sulphur (S) (P3221)
functional: r2SCAN+D3(BJ)
remark: without LO-TO splitting
highest zone-center phonon frequency: 507 cm-1
lab value: S (orthorhombic (rhombic), Fddd): highest zone-centre phonon = 477 cm⁻¹ (100 K, Raman-active Ag internal mode, Raman scattering)

silicon dioxide (SiO2) (Pna21)
functional: DFT (PBEsol)
elastic Debye temperature: 489.5 K
lab value: SiO2 (hexagonal, P3121): Debye temperature = 602 K (from elastic constants, from elastic data)

A-type Y2O3 (P-3m1)
functional: HSE12
volume: 13.4 Å³/atom
lab value: Y2O3 (Ia-3): volume = 14.81 Å³/atom (diffraction)

Zr2CrN (P-3m1)
functional: PET-OMat-S (machine-learned potential)
elastic Debye temperature: 404.3 K

BaSrAg2PAs (Imm2)
functional: DFT (PBEsol)
remark: doubtful: the gap is so narrow that the bands may be crossed or inverted
calculated band gap: 0.02 eV

Sr3CaTe4 (Cmmm)
functional: DFT (PBEsol)
formation energy: -1.70 eV/atom

Mg4STe3 (Cm)
functional: r2SCAN meta-GGA
shortest distance from S to its first shell of neighbours: 2.468 Å
longest distance from S to its first shell of neighbours: 2.560 Å

molybdenum dinitride (MoN2) (P-6m2), biaxially strained by -3% in the (0001) plane, cell otherwise fixed
functional: r2SCAN meta-GGA
remark: without LO-TO splitting
highest zone-center phonon frequency: 1171 cm-1

LaPO4 (I41/a)
functional: r2SCAN+D3(BJ)-ATM
formation energy: -3.28 eV/atom
lab value: LaPO4 (P21/c): formation enthalpy = -1994 kJ/mol (powder, 298 K, oxide melt solution calorimetry)

Cs2HfBr4I2 (I4/mmm)
functional: DFT (PBEsol)
bulk modulus: 11 GPa

Hg4CdS5 (R3m)
functional: r2SCAN meta-GGA
density: 6.890 g/cm³
mean distance to the nearest neighbour: 2.560 Å
lattice constant a: 4.187 Å
lattice constant c: 51.20 Å
mean distance from the Cd site to its 4 nearest neighbours: 2.549 Å

AlB2N3 (Imm2), 20 GPa
functional: HSE06+BSE
refractive index at 589 nm with excitons: 2.165